Computed values

Tl2Bi2TeSe3 (Cm) by PET-OMAD-S (machine-learned potential) => G_H 17.72 GPa, Young's modulus (Voigt–Reuss–Hill average) 45.57 GPa, maximum phonon frequency at Γ (simulation cell) 136.0 cm⁻¹, alloy formation enthalpy from the R-3m parent compounds TlBiSe2 and TlBiTe2 4.512 meV/atom, ν (Hill average) 0.286, longitudinal sound velocity v_l (polycrystalline) 2.671 km/s
Mg2Si (Fm-3m), -1.6% biaxial strain in the (001) plane by PBEsol => G_H 49.22 GPa, Young's modulus (Voigt–Reuss–Hill average) 117.1 GPa, total energy per atom referenced to zero strain 5.010 meV/atom, mean in-plane stress σ_∥ (positive = tensile) -2.277 GPa, longitudinal sound velocity v_l (polycrystalline) 7.876 km/s, speed of sound (shear waves, polycrystal) 4.877 km/s [observed: unstrained Mg2Si (Fm-3m): shear modulus = 47.6 GPa (single crystal, isotropic average of measured single-crystal elastic constants), Young's modulus = 110 GPa (resonant ultrasound)]
rhombohedral strontium nitride hydride (R-3m), +1.2% uniaxial strain along [11-20] by PBEsol => G_H 31.25 GPa, Young's modulus (Voigt–Reuss–Hill average) 75.54 GPa, total energy per atom referenced to zero strain 0.790 meV/atom, stress along the uniaxial loading direction (positive for tension) 1.144 GPa, ν (Hill average) 0.209
tetragonal HfSnTe4 (I-4) by PBEsol => G_H 6.51 GPa, Young's modulus (Voigt–Reuss–Hill average) 17.03 GPa, single-crystal elastic constant C11 19.05 GPa, single-crystal elastic constant C12 10.37 GPa, single-crystal elastic constant C13 13.42 GPa, single-crystal elastic constant C33 23.91 GPa
tetragonal Zn4SeTe3 (P-4m2) by PBEsol => G_H 24.77 GPa, Young's modulus (Voigt–Reuss–Hill average) 64.38 GPa, single-crystal elastic constant C11 92.89 GPa, single-crystal elastic constant C12 25.79 GPa, single-crystal elastic constant C13 42.87 GPa
trigonal magnesium arsenide by PBE => G_H 22.83 GPa, Young's modulus (Voigt–Reuss–Hill average) 59.95 GPa, single-crystal elastic constant C11 96.82 GPa, single-crystal elastic constant C12 45.85 GPa, single-crystal elastic constant C13 27.04 GPa
tetragonal BGaAs2 (P-4m2) by PBEsol => G_H 67.15 GPa, Young's modulus (Voigt–Reuss–Hill average) 163.5 GPa, single-crystal elastic constant C11 192.9 GPa, single-crystal elastic constant C12 28.66 GPa, single-crystal elastic constant C13 61.15 GPa
tetragonal NiAl5 (P4/mmm) by EAM (force field) => G_H 30.77 GPa, Young's modulus (Voigt–Reuss–Hill average) 81.88 GPa, single-crystal elastic constant C11 134.2 GPa, single-crystal elastic constant C12 56.69 GPa, single-crystal elastic constant C13 65.23 GPa, single-crystal elastic constant C33 92.47 GPa